DFT results

Task: estimate the HSE06 hybrid DFT result for Zr2ZnIn (I4/mmm) (remark: doubtful: it includes the strain energy of another functional's geometry).
Answer: formation energy from the elements -0.32 eV atom⁻¹

Task: estimate the HSE06 hybrid DFT result for LiCdBO3 (P-1, No. 2).
Answer: computed bandgap 4.24 eV

In the lab, Sr2CrO4 (Pna21) shows a volume of 14.80 Å³/atom (diffraction).
Q: What does DFT-LDA give for alpha-Sr2CrO4?
A: The average volume per atom is 12.3 Å³/atom.

Q: What does HISS give for the Rh8Ni (0 0 1) surface (I4/mmm, No. 139) (5.6 Å thick)?
A: The computed bandgap is 0.00 eV.

Q: What does r²SCAN+D3(BJ)-ATM give for Cs4RuO4 (I4/m, No. 87) (remark: not the ground state)?
A: The maximum atom-resolved spin moment is 1.154 Bohr magnetons.

Task: estimate the r2SCAN meta-GGA result for the KNaCu2Te2 (11-20) surface (P-3m1, No. 164) (4.4 Å thick).
Answer: E_surf 0.41 J m⁻²

Q: What does MS-PBEl give for La2Ag3Cu2 (C2/m, No. 12)?
A: The electronic density of states near the Fermi level (within about 0.4 eV) is 0.598 states/eV per atom.

Task: estimate the r²SCAN+rVV10 result for tantalum-site tungsten (next to 12 Co and 4 Ta) in TiTa3Co8 (P-4m2, No. 115) (site fraction 1/6).
Answer: electronic density of states near the Fermi level (within about 0.4 eV) 1.065 states/eV per atom, electron spin polarization in an energy window around E_F -5.89 %, total spin moment m_s of the cell 23.44 Bohr magnetons and maximum atom-resolved spin moment 1.541 Bohr magnetons

Task: estimate the DFT-LDA result for Mg2Zn8Se2TeS7 (Pm) (remark: doubtful: it includes the strain energy of another functional's geometry).
Answer: enthalpy of mixing ΔH_mix from the R3m end members MgZn4SeTe4 and MgZn4SeS4 9.347 meV/atom

Q: What does EAM (force field) give for MoCuAl4 (P4/mmm, No. 123) (remark: doubtful: it relaxed to a cell whose proportions differ from the given one's by over 8%)?
A: The average volume per atom is 19.0 Å³/atom.

Task: estimate the PET-OMat-S (machine-learned potential) result for Cd6S5Se (Cm, No. 8).
Answer: bulk modulus K 51 GPa

Task: estimate the r2SCAN meta-GGA result for the ZnSeF (1 0 0) surface (C2, No. 5) (17.0 Å thick).
Answer: E_surf 0.38 J m⁻²

Q: What does EAM (force field) give for the Fe3Pt4Ni2 (0 0 1) surface (C2/m, No. 12) (7.6 Å thick)?
A: The E_surf is 2.67 J m⁻².

Task: estimate the mBEEF result for a neutral missing hafnium atom in HfCrAlC (P-6m2, No. 187) (supercell of 32 atoms).
Answer: electronic density of states near the Fermi level (within about 0.4 eV) 0.446 states/eV per atom, electron spin polarization in an energy window around E_F 2.80 %, total spin moment m_s of the cell 14.8 Bohr magnetons and maximum atom-resolved spin moment 2.388 Bohr magnetons

Task: estimate the AK13 result for InAl3PAs3 (P3m1, No. 156).
Answer: computed maximum gap around the Fermi energy 1.981 eV and computed E_LUMO − E_HOMO 1.981 eV

Task: estimate the HISS result for Ca2CrPO7 (Cm, No. 8) (remark: doubtful).
Answer: computed maximum gap around the Fermi energy 3.358 eV